Task: estimate the BEEF-vdW result for hexagonal WC (space group #187).
Answer: longitudinal speed of sound 7.01 km/s, transverse speed of sound 4.27 km/s and Debye temperature 639 K
As measured, it has a longitudinal speed of sound of 6900 m/s, or 6.9 km/s, a transverse speed of sound of 4.4 km/s (ceramic, 98.5% dense, sound velocity measurement) and a Debye temperature of 453 K.

Q: What does DFT (r2SCAN) give for rock-salt NaF (space group Fm-3m) (on the r2SCAN+D4 structure) (remark: of the electrons alone, at long wavelengths)?
A: The refractive index is 1.35 and the birefringence is 0.000.
In the lab, NaF (Fm-3m) shows a refractive index of 1.3319 (at 405 nm).

Q: What does DFT-PBEsol give for LaNiO2 (space group P4/mmm)?
A: The lattice constant a is 3.896 Å and the lattice constant c is 3.345 Å.
In experiments on it, a = 3.958, c = 3.363 Å (infinite-layer tetragonal, 300 K, powder XRD).

Task: estimate the DFT (LDA) result for L12 Fe3Pt (space group Pm-3m).
Answer: spin moment of Fe 1.54 μB and spin moment of Pt 0.05 μB
Measurements on Fe3Pt (Pm-3m) find an ordered moment of 2.7 μB (for Fe) and an ordered moment of 0.5 μB (Cu3Au type, for Pt, 4.2 K, atomically ordered).

Q: What does r2SCAN0 give for rock-salt RbI (space group #225)?
A: The Debye temperature is 114 K.
In experiments on it, the Debye temperature is 103 K.

Q: What does revPBE give for MgNi3C (space group Pm-3m)?
A: The magnetic moment is 0.00 μB/atom.

Task: estimate the vdW-DF-cx result for rock-salt SrSe (space group Fm-3m).
Answer: isotropic shear modulus 29.4 GPa, isotropic Young's modulus 72.4 GPa, isotropic Poisson's ratio 0.231, elastic constant C11 109 GPa, elastic constant C12 13.1 GPa and elastic constant C13 13.1 GPa

Q: What does r2SCANh give for Ti$_2$AlC MAX phase (space group #194)?
A: The bulk modulus is 152 GPa.
Experimentally, it has a bulk modulus of 144 GPa (polycrystal, ultrasonic speeds of sound).

Q: What does rev-vdW-DF2 give for CaC$_2$ (calcium carbide) (space group #139)?
A: The lattice constant a is 3.840 Å and the lattice constant c is 6.366 Å.
Experiment gives CaC2 (I4/mmm) a = 3.87, c = 6.37 Å (C11, CaC2 type, form stable below 480 C).

Q: What does rev-vdW-DF2 give for Cr$_2$GeC MAX phase?
A: The lattice constant a is 2.935 Å and the lattice constant c is 11.915 Å.
Experiment gives it a = 2.954, c = 12.08 Å (MAX phase).

Task: estimate the LAK result for zinc-blende CuCl.
Answer: TO phonon at Γ 120 cm⁻¹
Experiment gives it a zone-centre TO phonon of 166 cm⁻¹ (zinc blende, 190 K, Raman).

Q: What does r2SCANh give for CsBi$_3$Se$_5$ (cesium bismuth selenide) (space group #62)?
A: The volume is 33.2 Å³/atom.
In the lab, CsBi3Se5 (Pnma) shows a volume of 32.86 Å³/atom (293 K, diffraction).

Q: What does HSE06+D3 give for wolframite-type InTaO$_4$?
A: The formation energy is -2.46 eV/atom.

Q: What does revPBE give for MnAl$_2$O$_4$ spinel (space group #227)?
A: The lattice constant a is 8.321 Å.
In the lab, it shows a = 8.26 Å (spinel).

Task: estimate the optB88-vdW result for CaTaO$_2$N (space group #26).
Answer: calculated least direct gap 1.71 eV
In the lab, CaTaO2N (alloy, Pnma) shows a band gap of 2.6 eV.

Task: estimate the B3LYP result for NiCr2O4 (space group Fd-3m) (remark: in its own antiferromagnetic order).
Answer: magnetic moment 0.00 μB/atom
Experimentally, it has a saturation moment per atom of 0.0471 μB (spinel, 4 K).

Task: estimate the vdW-DF-cx result for monoclinic TlGaSe$_2$ (remark: it relaxed far from the starting structure).
Answer: formation energy -0.53 eV/atom

Task: estimate the r2SCAN0 result for CsInTe$_2$ (cesium indium telluride) (space group #15) (using the r2SCAN-rVV10 relaxed structure).
Answer: calculated least direct gap 3.24 eV

Task: estimate the r2SCAN-L result for ZrS$_3$ (zirconium sulfide) (space group #11).
Answer: formation energy -1.38 eV/atom
Measurements on ZrS3 (P21/m) find a formation enthalpy of -619.8 kJ/mol, or -1.606 eV/atom (powder, assessed value from Chemical Thermodynamics of Zirconium).

Task: estimate the hybrid DFT (HSE06) result for B2 HfRu (space group #221).
Answer: volume 16.8 Å³/atom
In experiments on HfRu (Pm-3m), the volume is 16.90 Å³/atom (diffraction).

Q: What does DFT-PBE give for OsO$_4$ (osmium oxide) (space group #15)?
A: The volume is 21.6 Å³/atom.
Experimentally, OsO4 (C2) has a volume of 16.43 Å³/atom (diffraction).

Q: What does r2SCAN+D3 give for ilmenite NaBiO3 (space group R-3)?
A: The volume is 14.1 Å³/atom.
As measured, it has a volume of 14.30 Å³/atom (diffraction).

Q: What does DFT (r2SCAN) give for cubic Laves phase HfZn$_2$?
A: The volume is 16.1 Å³/atom.
When it is measured, the volume is 16.34 Å³/atom (diffraction).

Q: What does PBE+D3 give for KSi$_2$P$_3$ (space group #15)?
A: The formation energy is -0.38 eV/atom.

Task: estimate the HSE06+D3 result for pyrite-type OsSe$_2$.
Answer: calculated least direct gap 0.89 eV

Q: What does DFT-PBE give for Ba$_3$NiSb$_2$O$_9$ (space group #186)?
A: The formation energy is -1.94 eV/atom.

Task: estimate the PBE0 result for russellite Bi$_2$WO$_6$.
Answer: calculated least direct gap 4.29 eV

Task: estimate the PBE+D3 result for Na2IrO3 (space group C2/m).
Answer: spin moment of Ir 0.45 μB
In the lab, it shows an ordered moment of 0.22 μB (single crystal, for Ir, single-crystal neutron diffraction).

Q: What does hybrid DFT (HSE06) give for wolframite-type ZnWO$_4$?
A: The calculated band gap is 4.51 eV.

Task: estimate the r2SCAN0 result for orpiment (As2S3) (space group P21/c).
Answer: calculated least direct gap 4.07 eV
Experimentally, As2S3 (phase not stated) has a smallest direct gap of 2.9 eV (single crystal, 10 K, strong direct-transition edge, optical absorption).

Task: estimate the revPBE+D3 result for LuAg$_2$ intermetallic (space group #139).
Answer: volume 19.4 Å³/atom

Q: What does r2SCAN+U give for CuCd(SeO3)2 (space group P21/c)?
A: The calculated least direct gap is 2.35 eV.